Simulation summary

## trigonal Bi2Cs3Br9 [P-3m1], temperature: 300, bands: hse06, carriers: holes, doping: 19
derived from HSE06 and from r²SCAN's bands fitted to HSE06's (with spin-orbit coupling) results
calculated electronic band gap Eg with SOC included: 2.23 eV
observed: optical gap 2.58 eV (layered vacancy-ordered triple perovskite, powder, 300 K, diffuse reflectance)

## tetragonal Al2AgAsSe2 [I-4m2], temperature: 300, carriers: holes, doping: 19
r²SCAN's bands with HSE06's correction to the gap (with spin-orbit coupling) results
calculated electronic band gap Eg with SOC included: 1.84 eV

## CaAl2Se4 [R-3m], temperature: 300, bands: hse06, carriers: holes, doping: 19
derived from HSE06+D3 and from r²SCAN's bands fitted to HSE06's (with spin-orbit coupling) results
calculated electronic band gap Eg with SOC included: 1.67 eV

## PdCl2 [C2/m], temperature: 300, bands: hse06, carriers: holes, doping: 19
derived from HSE06 and from r²SCAN's bands fitted to HSE06's (with spin-orbit coupling) results
calculated electronic band gap Eg with SOC included: 2.21 eV

## rhombohedral NaAsTe2 [R-3m], temperature: 300, carriers: holes, doping: 19
r²SCAN's bands with HSE06's correction to the gap (with spin-orbit coupling) results
calculated electronic band gap Eg with SOC included: 1.16 eV

## rhombohedral Au3AgSe2 [R-3m], gap: HSE06, wavelength: 589, thickness: 500
HSE06 (with r²SCAN's spin-orbit coupling added) results
calculated electronic band gap Eg with SOC included: 1.40 eV
calculated difference between the minimum direct and fundamental band gaps including spin–orbit coupling: 0.41 eV

## trigonal InSi2SCl [P3m1], temperature: 300, bands: hse06, carriers: electrons, doping: 19
derived from HSE06 and from r²SCAN's bands fitted to HSE06's (with spin-orbit coupling) results
calculated electronic band gap Eg with SOC included: 2.21 eV

## rhombohedral ordered Mg0.5Hg0.5O [R-3m], temperature: 300, bands: hse06, carriers: holes, doping: 19
derived from HSE06 and from r²SCAN's bands fitted to HSE06's (with spin-orbit coupling) results
calculated electronic band gap Eg with SOC included: 3.17 eV

## tetragonal AlCuI4 [I-4], temperature: 300, bands: hse06, carriers: holes, doping: 19
derived from HSE06 and from r²SCAN's bands fitted to HSE06's (with spin-orbit coupling) results
calculated electronic band gap Eg with SOC included: 3.57 eV

## tetragonal ordered PbZr0.25Ti0.75O3 [I4mm], temperature: 300, bands: hse06, carriers: holes, doping: 19
derived from HSE06 and from r²SCAN's bands fitted to HSE06's (with spin-orbit coupling) results
calculated electronic band gap Eg with SOC included: 3.25 eV

## Ca2MgTe2I2 [R-3m], temperature: 300, carriers: holes, doping: 19
derived from HSE06+D3 and from r²SCAN's bands with HSE06+D3's correction to the gap (with spin-orbit coupling) results
calculated electronic band gap Eg with SOC included: 2.81 eV

## m-Mo2Ag2O7, gap: HSE06, wavelength: 589, thickness: 500
HSE06 (with r²SCAN's spin-orbit coupling added) results
calculated electronic band gap Eg with SOC included: 3.14 eV
calculated difference between the minimum direct and fundamental band gaps including spin–orbit coupling: 0.04 eV
observed: Mo2Ag2O7 (P-1): band gap 2.63 eV (diffuse reflectance)

## trigonal Mg2P2Se6 [P-31m], temperature: 300, carriers: holes, doping: 19
r²SCAN's bands with HSE06's correction to the gap (with spin-orbit coupling) results
calculated electronic band gap Eg with SOC included: 2.78 eV

## tetragonal PdBe3S4 [P4_2/mmc], temperature: 300, bands: hse06, carriers: holes, doping: 19
derived from HSE06 and from r²SCAN's bands fitted to HSE06's (with spin-orbit coupling) results
calculated electronic band gap Eg with SOC included: 2.77 eV

## rhombohedral Mg5Ca7Te4O24 [R3]
HSE06 results
calculated electronic band gap Eg with SOC included: 5.05 eV

## trigonal Mg2CaN2 [P-3m1], temperature: 300, carriers: holes, doping: 19
derived from HSE06 and from r²SCAN's bands with HSE06's correction to the gap (with spin-orbit coupling) results
calculated electronic band gap Eg with SOC included: 3.28 eV
observed: band gap 3.25 eV (powder, optical reflectance)

## K7Nb6SbO21 [R-3m]
HSE06 results
calculated electronic band gap Eg with SOC included: 3.08 eV

## orthorhombic AuKS [Cmcm], temperature: 300, carriers: holes, doping: 19
r²SCAN's bands with HSE06's correction to the gap (with spin-orbit coupling) results
calculated electronic band gap Eg with SOC included: 2.99 eV

## monoclinic GaPN2 [Cc]
derived from HSE06 and from r²SCAN's bands fitted to HSE06's (with spin-orbit coupling) results
calculated electronic band gap Eg with SOC included: 2.97 eV

## Na2AgSb [Cmcm]
r²SCAN's bands with HSE06's correction to the gap (with spin-orbit coupling) results
calculated electronic band gap Eg with SOC included: 1.02 eV

## orthorhombic ErTeI [Pmmn], temperature: 300, carriers: holes, doping: 19
r²SCAN's bands with HSE06's correction to the gap (with spin-orbit coupling) results
remark: 4f levels left out
calculated electronic band gap Eg with SOC included: 1.59 eV

## BaMg2Bi2 [P-3m1], temperature: 300, bands: hse06, carriers: electrons, doping: 19
derived from HSE06 and from r²SCAN's bands fitted to HSE06's (with spin-orbit coupling) results
calculated electronic band gap Eg with SOC included: 0.44 eV

## tetragonal Ac2O2Te [I4/mmm], temperature: 300, carriers: holes, doping: 19
derived from HSE06 and from r²SCAN's bands with HSE06's correction to the gap (with spin-orbit coupling) results
calculated electronic band gap Eg with SOC included: 2.64 eV

## MgNb2W2O12 [R3]
HSE06 results
calculated electronic band gap Eg with SOC included: 3.80 eV